Computed values

Formula; Symmetry; Case; Functional; Remark; Highest-frequency Γ mode without LO–TO splitting [cm⁻¹]; measured
RuAl2; No. 164; at the lattice parameters of CoAl2; PBEsol; "doubtful: differences from other cells or methods may come from unequal k-meshes, smearings or other settings; without LO-TO splitting"; 423; -
lithium bismuthate; No. 148; at the lattice parameters of LiNbO3; vdW-DF-cx; without LO-TO splitting; 617; -
Ta2MoOs; Fm-3m; -1.5% biaxial strain in the (001) plane; PBE; without LO-TO splitting; 238; -
ZrN; P63/mmc; -; PET-OMAD-S (machine-learned potential); without LO-TO splitting; 630; -
Pb3HgS3Se; Pm; -; PET-OMat-S+D3(BJ) (machine-learned potential); without LO-TO splitting; 244; -
TiSiC2; No. 160; -; PET-MAD-S 1.6 (machine-learned potential); without LO-TO splitting; 782; -
LaYAl2O6; No. 44; -; PBE; without LO-TO splitting; 724; -
alpha-cesium lead bromide; -; uniaxial strain ε = +1% along [110]; CHGNet 0.3.0 (machine-learned potential); without LO-TO splitting; 98; -
SiSe2; Ibam; on the lattice of SiS2; rev-vdW-DF2; without LO-TO splitting; 503; unstrained SiSe2 (bulk chain structure of edge-sharing tetrahedra, Ibam): highest zone-centre phonon 515 cm⁻¹ (Raman)
ordered Sr0.5Ca0.5HfO3; No. 121; -; MACE-MPA-0 (machine-learned potential); without LO-TO splitting; 799; -
barium zirconate; No. 140; uniaxial strain ε = -0.5% along [001]; PBEsol; without LO-TO splitting; 795; unstrained BaZrO3 (cubic perovskite, Pm-3m): highest zone-centre phonon 516 cm⁻¹ (single crystal, infrared reflectivity with Kramers-Kronig analysis)
Sn2Pb3Si3; No. 156; -; PBEsol; without LO-TO splitting; 513; -
BiSbSeTe2; -; sheet, +0.5% biaxial strain in its plane; PET-OMat-S (machine-learned potential); without LO-TO splitting; 172; -
NaMgAs; No. 129; (001)-plane biaxial strain: +2.4%, cell clamped out of plane; SevenNet-0+D3(BJ) (machine-learned potential); without LO-TO splitting; 270; -
Mg5Hg; No. 10; -; PET-OMat-S (machine-learned potential); without LO-TO splitting; 254; -
antimony tribromide; No. 12; -; PBE+D3(BJ); without LO-TO splitting; 194; -